Calculated properties

Ti2CuAl intermetallic (space group I4/mmm, #139) by DFT (r2SCAN) → volume 15.0 Å³/atom
LaIrSi3 (space group I4mm) by PW91 → volume 18.5 Å³/atom [measured: volume = 17.99 Å³/atom (diffraction)]